compound & symmetry & system & method & remark & ε_inf & measured \\
\hline
zircon-type ZrSiO4 & - & geometry: r2SCAN & PBEsol & on the structure from r²SCAN & 4.20 & electronic permittivity 3.84 (zircon, above 10^12 Hz) \\
wakefieldite (YVO4) & - & - & r2SCAN & - & 3.96 & - \\
aragonite CaCO3 & Pnma & on the r2SCAN structure & r2SCAN with independent particles and G0W0's gap & - & 2.58 & CaCO3 (R-3c): electronic permittivity 2.17 (along c, infrared reflectance) \\
ZrTe3O8 & Ia-3 & - & PBE0 & - & 3.95 & - \\
monoclinic GaTe & C2/m & - & BLYP & it relaxed far from the starting structure & 4.93 & electronic permittivity 6.2 \\
rock salt AgBr & Fm-3m, No. 225 & geometry: r2SCAN & PBEsol & on the structure from r²SCAN & 6.30 & electronic permittivity 4.5 \\
InI & Cmcm, No. 63 & structure from r2SCAN with the rVV10 vdW correction & r2SCAN & - & 9.10 & electronic permittivity 7.7 \\
InBr & Cmcm & - & RPBE & it relaxed far from the starting structure & 3.58 & electronic permittivity 6.5 \\
Mn4Nb2O9 & P-3c1, No. 165 & - & HSE06 & - & 4.57 & - \\
scheelite-type SrMoO4 & I4_1/a, No. 88 & - & LDA & - & 3.88 & - \\
rock-salt RbF & Fm-3m & on the r2SCAN structure & PBEsol & on the structure from r²SCAN & 2.13 & electronic permittivity 1.93 (293 K) \\
B1 MgS & - & structure from r2SCAN with the rVV10 vdW correction & r2SCAN & - & 4.90 & electronic permittivity 5.11 (rock-salt) \\
CaTa2O6 & Pnma & - & B3LYP & - & 4.27 & - \\
M-fergusonite SmNbO4 & - & - & PBE & - & 4.69 & - \\
LiCuVO4 & Imma, No. 74 & - & PBE+U & - & 6.53 & - \\
orthorhombic CuGeO3 & - & structure from r2SCAN with the rVV10 vdW correction & r2SCAN+rVV10 with independent particles and r2SCAN+rVV10's gap & - & 4.26 & electronic permittivity 3.5 (along x) \\
double perovskite Ca2AlTaO6 & - & - & BLYP & - & 4.24 & - \\
rock-salt CsF & Fm-3m & - & B3LYP & - & 2.15 & electronic permittivity 2.16 \\
monazite SmPO4 & - & - & LDA & - & 3.59 & - \\
rock salt EuTe & - & - & B3LYP & - & 5.98 & electronic permittivity 5.92 \\
c-BP & - & - & r2SCAN & - & 8.73 & electronic permittivity 8.2 (zinc-blende) \\
Na2MoO4 & Fd-3m & - & PBEsol & - & 2.94 & - \\
BaSi2O5 & Pnma, No. 62 & - & PBEsol & - & 2.81 & - \\
NdScO3 & Pnma & - & r2SCAN+D3 & - & 4.53 & - \\
hambergite (Be2(BO3)(OH)) & - & - & PBE & - & 2.61 & - \\
MgFe2O4 & Imma, No. 74 & - & PBE0 & - & 4.64 & - \\
BaHo2ZnO5 & Pnma, No. 62 & - & LDA & - & 4.62 & - \\
MgTa2O6 & P4_2/mnm, No. 136 & - & HSEsol & - & 4.40 & - \\
GaN & - & - & HSE06 & - & 5.13 & electronic permittivity 5.2 (wurtzite, averaged over three Cartesian directions) \\
Zn2Te3O8 & C2/c, No. 15 & - & B3LYP & it relaxed far from the starting structure & 3.48 & - \\